Computed values

Within DFT (r2SCAN), Hf8C5 (R-3m) is found to have a volume of 15.2 Å³/atom.
Within DFT (r2SCAN), SrCaCo2N2 (Pmmm) is found to have a volume of 16.1 Å³/atom.
Within DFT (r2SCAN), the dysprosium protactinium nickel boride DyPaNi$_2$B$_8$ (Pmc2$_1$) is found to have a volume of 9.7 Å³/atom.
La$_{2}$N$_{7}$P$_{3}$ (P-42$_{1}$m, #113) was studied in DFT (r2SCAN), where its volume equals 12.5 Å³/atom.
Within DFT (r2SCAN), AuCa$_{2}$Cu$_{9}$ (Cmmm, #65) is found to have a volume of 15.3 Å³/atom.
Within DFT (r2SCAN), GaHfNi (P-62m, #189) is found to have a volume of 15.2 Å³/atom.
Ni3Sc12N12H2 (Immm) was studied in DFT (r2SCAN), where its volume equals 10.8 Å³/atom.
BaBe$_{3}$O$_{4}$ (P6$_{3}$22, #182) was studied in DFT (r2SCAN), where its volume equals 10.8 Å³/atom.
In$_{4}$MgSe$_{6}$ (P-3m1, #164) was studied in HSE06+D3, where its volume equals 26.8 Å³/atom.
Within r2SCAN+rVV10, InPSSi (Cmc2$_{1}$, #36) is found to have a volume of 22.8 Å³/atom.
Fe5O8 (P4332) was studied in DFT (r2SCAN), where its volume equals 10.9 Å³/atom.
Cd$_{2}$CuGaS$_{4}$ (Cm, #8) was studied in DFT (r2SCAN), where its volume equals 21.9 Å³/atom.
Within r2SCAN+rVV10, Be$_{2}$CuGaSe$_{4}$ (I-4, #82) is found to have a volume of 19.1 Å³/atom.
Within r2SCAN+U, LaCuO3 (Cmme) is found to have a volume of 14.0 Å³/atom. When LaCuO3 (P4/mmm) is measured, the volume is 11.59 Å³/atom (diffraction).
K$_{2}$LiO$_{4}$V (P2$_{1}$, #4) was studied in DFT (r2SCAN), where its volume equals 15.5 Å³/atom. As measured, K2LiO4V (C2/m) has a volume of 15.24 Å³/atom (diffraction).
Within DFT (r2SCAN), La2Cu2In (P4/mbm) is found to have a volume of 24.3 Å³/atom. As measured, La2Cu2In (P4/mbm) has a volume of 24.39 Å³/atom (diffraction).
Within DFT (r2SCAN), Ba$_{2}$CrKNbO$_{9}$Re (P3m1, #156) is found to have a volume of 12.7 Å³/atom.
Within DFT (r2SCAN), As$_{3}$CuHf$_{3}$Si$_{3}$ (P4/nmm, #129) is found to have a volume of 16.9 Å³/atom.
Na$_{2}$S$_{3}$ (C2/c, #15) was studied in r2SCAN+rVV10, where its volume equals 21.1 Å³/atom.
Within r2SCANh, LiO$_{4}$Rb$_{2}$Ta (Cmc2$_{1}$, #36) is found to have a volume of 18.4 Å³/atom.
CRhY (P4$_{2}$/mmc, #131) was studied in DFT (r2SCAN), where its volume equals 16.5 Å³/atom.
Within hybrid DFT (HSE06), N$_{2}$SnZr (R-3m, #166) is found to have a volume of 14.1 Å³/atom.
HfRu2Ir2Ga2Al (R3m) was studied in r2SCAN+rVV10, where its volume equals 14.3 Å³/atom.
Within DFT (r2SCAN), Al$_{2}$Bi$_{3}$KSn (R3m, #160) is found to have a volume of 35.3 Å³/atom.